[BLYP] ordered MgS0.4Te0.6 (I-4m2), shear strain of +1.8% between the [110] and [001] directions: calculated lowest direct band-gap energy E_dir = 2.121 eV
[PET-MAD-S 1.6 (machine-learned potential)] W3RuN4 (P-3m1): frequency of the lowest Γ-point optical mode (negative values denote imaginary frequencies) = 43.37 1/cm
[DFT-PBEsol] ordered Mg0.25Cd0.25Zn0.5Te0.5S0.5 (P2): mh* (harmonic average over directions) = 0.297 m0, shear modulus (VRH average) = 19.68 GPa, VRH Young's modulus = 52.49 GPa, maximum phonon frequency at Γ (simulation cell) = 318.9 1/cm, excess enthalpy over a mechanical mixture of P-42m MgCdZn2S4 and P-42m MgCdZn2Te4 = 48.54 meV atom⁻¹, Poisson's ratio (Hill) = 0.334
[PET-OMAD-S (machine-learned potential)] Mg4ZnCdS6 (C2/m), at 15 GPa: volume = 15.2 A^3/atom
[HSE06+BSE] Mg4TeO7 (R3): lowest direct exciton binding energy = 1.480 eV, first bright exciton energy EX = 2.187 eV
[PET-OMat-S (machine-learned potential)] InGaAlAs3 (Pmm2): shear modulus (VRH average) = 32.90 GPa, VRH Young's modulus = 82.92 GPa, Poisson's ratio (Hill) = 0.260, empirically predicted hardness HV = 4.968 GPa, aggregate compressional wave velocity VP = 4.632 km s⁻¹, shear sound speed (polycrystalline) = 2.637 km s⁻¹
[rSCAN] ordered HfSn0.5Ge0.5O4 (Cmmm): ΔHf = -2.88 eV/atom
[DFT (r2SCAN)] InGa4P2Bi3 (I-4m2): frequency of the lowest Γ-point optical mode (negative values denote imaginary frequencies) = -26.68 1/cm
[DFT (r2SCAN)] Al2SnSe (I-42d): volume = 26.9 A^3/atom
[GFN1-xTB (tight binding)] NaCl-type GaN (remark: without LO-TO splitting): highest Γ-point phonon frequency = 96 1/cm [experiment: GaN (F-43m): highest zone-centre phonon = 552 cm⁻¹]
[HSE12s] BaRh2Sn (R-3m), under uniaxial strain of +1.5% in the [0001] direction, other dimensions fixed: calculated Eg = 0.00 eV
[DFT-PBEsol] L1₂-ordered Pd3Ag: density of electronic states g(E) within roughly 0.2 eV on either side of the Fermi level = 1.030 states/eV per atom
[DFT-PBEsol] CsK4CuO2Se (P4/mmm), -1.5% strain applied along the [001] axis: frequency of the lowest Γ-point optical mode (negative values denote imaginary frequencies) = 50.63 1/cm
[DFT (r2SCAN)] HfIr2Si2 (I4/mmm), on the lattice of HfNi2Si2: density of electronic states g(E) within roughly 0.2 eV on either side of the Fermi level = 0.256 states/eV per atom
[PET-MAD-S 1.6 (machine-learned potential)] Ru3Al5 (P2/m) (remark: without LO-TO splitting): highest Γ-point phonon frequency = 399 1/cm
[DFT-PBEsol] Ti2Pt2NiCuAl2 (P-4m2): ΔHf = -0.76 eV/atom